At the r2SCAN level, pyrite-type PbO2 shows a mean atomic volume of 12.9 Å³ per atom. As measured, PbO2 (P42/mnm) has a volume of 13.87 Å³/atom (diffraction).

At the r2SCAN+U level, the (100) surface of Zn2Ni3O8 (C2/m) (no spin) shows a surface energy σ of 0.65 J/m².

At the Boltzmann equation in r2SCAN+U level, MnAl2O4 (manganese aluminum oxide) (Pnma) shows a coherence fraction κC/κL at 300 K (r2SCAN+U, BTE) of 6.38 % and an average frequency-normalised phonon broadening at 300 K from r2SCAN+U Boltzmann transport calculations of 1.55 %.

According to r2SCAN, half-Heusler HfPdSn has a density ρ of 10.60 g/cm^3, an E_compound − E_competing phases of -172 meV per atom and an E_coh of 5.35 eV atom⁻¹.

At the r2SCAN+rVV10 level, SiTeS (P2_1/c) shows a largest principal value of the r2SCAN BTE lattice thermal conductivity tensor at 300 K of 3.23 W m⁻¹ K⁻¹.

According to r2SCAN, NdCrB4 (Cmmm) has a shear modulus of elasticity of 187 GPa and a Young modulus of 423 GPa.

At the PBEsol level, ZrN (zirconium nitride) (P-3m1) shows a total magnetic moment per atom of 0.00 Bohr magnetons per atom.

According to r2SCAN, the (101) face of intermetallic HoScHg (Pnma) has a surface energy σ of 1.26 J/m².

According to r2SCAN+rVV10, Hf4AsN4Cl2 (R-3m) has a total magnetic moment per atom of 0.00 Bohr magnetons per atom.

At the r2SCAN level, intermetallic Sr7LaPt2 (Cmmm) shows a second-highest principal plasma energy divided by the highest of 0.93, a solar absorptivity of a planar surface of 38 %, a visible light transmission (VLT) at 10 nm film thickness of 59 %, a plasmonic quality factor −ε1/ε2 at 633 nm of 1.27, a reflectance (633 nm) of 69 % and an absolute reflectance anisotropy between polarizations at 633 nm of 4 points.

At the Boltzmann equation in PET-MAD, on a structure that the potential relaxed and DFT didn't level, CsYCu2CdTe4 (Pnma) (temperature: 300) shows a phonon ⟨Γ/ω⟩ at 300 K (MLIP, BTE) of 15.20 %.

At the HSE06 level, Cu2Nb4O11 (copper niobium oxide) (P2_1) (temperature: 300) shows a BTE-predicted c-direction phonon thermal conductivity κph at 300 K in HSE06 of 2.62 W m⁻¹ K⁻¹.

According to phonons alone in r2SCAN, at 300 K, Sc2AsSe (R-3m) (spin-orbit: if heavy) has a ρph(300 K) from r2SCAN with any SOC correction of 18.94 μΩ-cm and an electron λ_mfp (300 K, r2SCAN, any SOC correction applied) of 8.2 nm.

At the derived from AMSET without the carriers' screening of phonons (r2SCAN's bands fitted to HSE06's, with spin-orbit coupling), and from the phonons' Boltzmann equation (r2SCAN+U) level, CsCu3O2 (cesium copper oxide) (P-3m1) (temperature: 300) shows a peak p-type ZT at 300 K with the calculated lattice thermal conductivity of 0.07.

At the HSE06+D3 level, GaSCl (Pnnm) shows a total magnetic moment per atom of 0.00 Bohr magnetons per atom.

According to r2SCAN+rVV10, Ag2MgSnTe4 (silver magnesium tin telluride) (I-4) has a bulk elastic modulus of 43 GPa.

At the r2SCAN level, MgGa6Al5Nb3O24 (Cm) shows a static εr of 19.7.

At the HSE06+D3, of the electrons alone, at long wavelengths level, Sb2OSeS (C2/m) shows a birefringence Δn of 0.582 and an index of refraction (n) of 3.115.

At the r2SCAN level, Pa2PbC (P-3m1) shows a mean atomic volume of 21.8 Å³ per atom.

At the r2SCAN level, intermetallic Zr4Mo (C2/m) shows a second-highest principal plasma energy divided by the highest of 0.74, a solar absorptivity of a planar surface of 36 %, a visible light transmission (VLT) at 10 nm film thickness of 23 %, a plasmonic quality factor −ε1/ε2 at 633 nm of 0.29, a reflectance (633 nm) of 61 % and an absolute reflectance anisotropy between polarizations at 633 nm of 6 points.

At the r2SCAN level, intermetallic Ta3Ru2 (R-3m) shows a bulk elastic modulus of 255 GPa.

According to r2SCAN, LiPaO3 (lithium protactinium oxide) (Cmcm) has a total magnetic moment per atom of 0.00 Bohr magnetons per atom.

At the r2SCAN+DMFT at 600 K with U = 6.9 eV and a fixed double counting, paramagnetic, with an assumed rate for phonons level, L12 Co3Pt (u: 6.9, double counting: fixed, bands: r2scan, kelvin: 600) shows a DMFT-calculated dc resistivity in the PM phase at 600 K of 25 μΩ-cm.

At the PBEsol level, ScAsS (P3m1) shows a density ρ of 4.19 g/cm^3, an E_compound − E_competing phases of 81 meV per atom and an electronic DOS g(EF) of 0.30 per eV per atom.